First-principles data

In the lab, undoped CuAl0.5Ga0.5O2 (alloy, R-3m) shows a band gap of 2.84 eV (optical absorption). According to DFT-PBEsol, a neutral oxygen monovacancy (next to 3 Al and 1 Cu) in Cu2GaAlO4 [C2/m] (32-atom supercell at +2.4% (10-10) epitaxial strain) has a calculated widest gap near the Fermi level of 1.050 eV and a calculated gap between filled and empty levels of 1.050 eV.

At the mBJ level, SnSi5C6 [P3m1] shows a calculated widest gap near the Fermi level of 1.386 eV and a calculated gap between filled and empty levels of 1.386 eV.

At the HSE06@PBE level, neutral antisite germanium on the silicon sublattice in GeSiO4 [Pc] (cell size N_atoms = 24) shows a calculated widest gap near the Fermi level of 6.303 eV and a calculated gap between filled and empty levels of 6.303 eV.

According to HSEsol, a neutral oxygen interstitial in Sc4InN5 [R-3m] (cell size N_atoms = 30) has a calculated widest gap near the Fermi level of 1.776 eV and a calculated gap between filled and empty levels of 1.776 eV.

According to HSE06@PBE, a neutral oxygen monovacancy (3-fold site) in gold sesquioxide [Fdd2] (cell size N_atoms = 30) has a calculated widest gap near the Fermi level of 1.469 eV and a calculated gap between filled and empty levels of 1.469 eV.

At the DFT-PBE level, a neutral Si-on-Ge antisite (site 3 of 3) in Ge3SiO8 [P2] (24-atom cell) shows a calculated widest gap near the Fermi level of 2.655 eV and a calculated gap between filled and empty levels of 2.655 eV.

At the DFT-PBE level, a substitutional selenium impurity at the nitrogen site in GeSi2N4 [I-42d] (substituted fraction x = 1/16) shows a calculated widest gap near the Fermi level of 0.827 eV and a calculated gap between filled and empty levels of 0.000 eV.

At the r2SCAN0 level, SrCdZnAs2 [P3m1] shows a calculated widest gap near the Fermi level of 1.935 eV and a calculated gap between filled and empty levels of 1.935 eV.